DFT (PBE) predicts that cubic perovskite LaAlO3 (ε_biax = -2% in the (111) plane) has a calculated smallest direct gap of 3.528 eV. As measured, unstrained LaAlO3 (R-3c) has a band gap of 5.6 eV (single crystal, optical measurement).

DFT (PBE) predicts that PtNi2 (P-3m1) has a volume of 12.8 Å³ per atom.

PBE+U predicts that CoTeVO6 (P42nm) has a volume of 11.0 Å³ per atom.

PET-MAD-S 1.6 (machine-learned potential) gives Ga6P5As (P-4m2) a volume of 20.6 Å³ per atom.

DFT (PBEsol) predicts that CdZnSeTe (P3m1) (ε_[11-20] = +0.8%, uniaxial) has a lattice constant a of 4.260 Å, a lattice constant c of 7.121 Å, a density of 5.670 g/cm³, a mean distance to the nearest neighbour of 2.585 Å, a shortest distance from Zn to its first shell of neighbours of 2.546 Å and a longest distance from Zn to its first shell of neighbours of 2.627 Å.

DFT (PBEsol) gives Sc2GeSiO7 (Cm) (remark: doubtful) a hole mass (harmonic mean over directions) of 2.758 m_e.

DFT (PBEsol) gives ordered Sn1.5Ge1.5N4 (R-3m) (ε_biax = +1.5% in the (0001) plane) a calculated band gap of 0.70 eV.

rev-vdW-DF2 predicts that ZrMoTe4 (P-6m2) has a volume of 27.8 Å³ per atom.

MACE-MPA-0 (machine-learned potential) predicts that Ti4FeIr2Ni (R-3m) has an energy of formation of -0.65 eV per atom.

PET-OMat-S (machine-learned potential) gives BiNb2AsS4 (P-3m1) an energy of formation of -0.72 eV per atom.

DFT-LDA gives MoPN3 (Amm2) (remark: doubtful) a density of states within about 0.2 eV of the Fermi level of 0.185 states/eV per atom.

DFT-LDA predicts that an atomically thin sheet of FeSe (under an in-plane biaxial strain of +1.5%) (remark: doubtful; without LO-TO splitting) has a top optical phonon of 349 cm⁻¹.

DFT-LDA predicts that VWSe4 (P-6m2) has a density of states within about 0.2 eV of the Fermi level of 0.461 states/eV per atom, a spin polarisation near the Fermi level of -14.35 % and a largest spin moment on one atom of 0.523 μB.

DFT (PBEsol) predicts that Fe2CoPt3Ni2 (Pmm2) (+1.5% biaxial strain in the (001) plane) has a largest spin moment on one atom of 3.026 μB and a mean in-plane stress, positive in tension of 4.612 GPa.

DFT (PBE) gives TiGeSi (Fdd2) a density of states within about 0.2 eV of the Fermi level of 0.362 states/eV per atom.

DFT (PBEsol) predicts that CdPbSTe (R3m) (remark: without LO-TO splitting) has a top optical phonon of 179 cm⁻¹.

PET-OMat-S+D3(BJ) (machine-learned potential) gives ordered Mg0.25Zn0.75O (Pmm2) a volume of 12.1 Å³ per atom.

DFT (r2SCAN) predicts that BC8 Ge (ε_biax = -1.5% in the (110) plane) has a volume of 20.7 Å³ per atom. Measurements on unstrained Ge (Fd-3m) find a volume of 22.63 Å³/atom (diffraction).

PET-MAD-S 1.6 (machine-learned potential) predicts that VSiC2 (R3m) has an energy of formation of -0.08 eV per atom.

PBE0@PBE predicts that an atomically thin sheet of ZrNCl (uniaxial strain of -0.75% in the sheet plane, transverse to the shortest primitive vector) has a calculated band gap of 3.81 eV.

DFT (PBEsol) predicts that ZnGeN2 (P21/c) (ε_biax = -1.5% in the (001) plane) has an energy relative to the unstrained cell of 5.218 meV/atom and a mean in-plane stress, positive in tension of -4.310 GPa.

DFT (PBEsol) predicts that V5B2Si (I4/mcm) (+2% uniaxial strain along [110]) has a volume of 11.1 Å³ per atom. Measurements on unstrained V5B2Si (I4/mcm) find a volume of 11.38 Å³/atom (diffraction).

DFT (PBE) gives ordered MnSe0.5Te0.5 (C222) a largest spin moment on one atom of 3.901 μB.

DFT (PBE) gives CsMn2P2 (I4/mmm) a net moment of 0.73 μB per atom.